Computed values

CdGa5O8 (space group F-43m, No. 216) / r2SCAN / compression modulus 180 GPa
ZnAlPS (space group Pmn2_1, No. 31) / r2SCAN / compression modulus 82 GPa
Sc8N5 (space group R-3m, No. 166) / r2SCAN / compression modulus 123 GPa
Pr3Nb2N6 (space group I4/mmm, No. 139) / r2SCAN / compression modulus 171 GPa
TaTeS (space group P2_1/m, No. 11) / r2SCAN+rVV10 / compression modulus 41 GPa
Mn2V3O8 (space group P4_332, No. 212) / r2SCAN+U / compression modulus 137 GPa
Sb4O5I2 (space group P21/c) / r2SCAN+D4 / compression modulus 34 GPa
Ba3(AsO4)2 (space group R-3m, No. 166) / r2SCAN+rVV10 / compression modulus 84 GPa
ZnPtF6 (space group R-3, No. 148) / r2SCAN / compression modulus 42 GPa
Ta3NbW (space group I4mm, No. 107) / r2SCAN / compression modulus 214 GPa
MoAlGe (space group Fdd2, No. 43) / r2SCAN / compression modulus 175 GPa
cubic ZrN / r2SCAN / compression modulus 264 GPa; vs experiment: bulk modulus 216 GPa (single crystal, from measured single-crystal elastic constants)
LiAlSe2 (space group I-42d, No. 122) / r2SCAN+rVV10 / compression modulus 42 GPa
BaCd2O3 (space group Immm) / r2SCAN / compression modulus 103 GPa
NaLi2Bi (space group Fm-3m) / r2SCAN+rVV10 / compression modulus 28 GPa
Mn3Si (space group I4/mmm, No. 139) / r2SCAN / compression modulus 151 GPa
BaIr2Ga2 (space group Fddd, No. 70) / r2SCAN / compression modulus 94 GPa
Y4InN3 (space group Cmcm, No. 63) / r2SCAN / compression modulus 117 GPa
YbRu (space group Pm-3m) / r2SCAN / compression modulus 118 GPa
La5As4Br (space group I4/m) / r2SCAN+rVV10 / compression modulus 68 GPa
Sc6NpO12 (space group R-3, No. 148) / r2SCAN / compression modulus 170 GPa
Mn3Fe3Ga2 (space group P-4m2, No. 115) / r2SCAN / compression modulus 115 GPa
LaPd4Sn12 (space group Im-3) / r2SCAN / compression modulus 80 GPa
CaLa2Sb2 (space group P4/mbm) / r2SCAN+rVV10 / compression modulus 54 GPa
CaFe3Al9 (space group C2/m, No. 12) / r2SCAN / compression modulus 102 GPa
Nd3Au3Bi4 (space group I-43d) / r2SCAN+rVV10 / compression modulus 78 GPa
HgInPSe (space group R3m, No. 160) / r2SCAN / compression modulus 59 GPa
Sc6MnBi2 (space group P-62m) / PBEsol / compression modulus 74 GPa
TiV2O7 (space group Pa-3, No. 205) / r2SCAN / compression modulus 68 GPa
orthorhombic perovskite SrOsO3 / r2SCAN / compression modulus 200 GPa
RhCuGa2 (space group Cmme, No. 67) / r2SCAN / compression modulus 168 GPa
Sm5Ir2Tl (space group I4/mcm, No. 140), no spin / r2SCAN / compression modulus 57 GPa